DFT results

optB86b-vdW run on fluorite O2U finished: formation enthalpy = -3.45 eV/atom [expt.: formation enthalpy = -1085 kJ/mol, or -3.748 eV/atom (298 K)]
PBE+D3 run on Ge3NiY (Cmmm) finished: formation enthalpy = -0.65 eV/atom